Calculated properties

- RbH8ScN4 (P4/n): DFT-PBEsol mean atomic volume 10.5 Å³/atom
- Co3Pt3Cu2 (R3m): EAM (force field) mean atomic volume 12.8 Å³/atom
- CdI2-type iridium ditelluride: rev-vdW-DF2 N(E) within ~0.2 eV of EF 0.597 states/eV per atom, Fermi velocity averaged over the Fermi surface 5.708 10⁵ m/s, polarization-averaged intraband plasma energy 4.990 eV, ħω_p,ab 5.422 eV, ħω_p,c 3.986 eV, ρ0λ averaged over transport directions 12.96 10⁻¹⁶ Ω m² [measured: plasma energy 4.84 eV (single crystal, in the basal plane, 300 K, reflectance), plasma energy 4.84 eV (roughly, in the basal plane, at 300 K, by optical reflectance, on a single crystal)]
- RuAl2Co (Fm-3m), external pressure of 10 GPa: PET-OMat-S (machine-learned potential) mean atomic volume 12.0 Å³/atom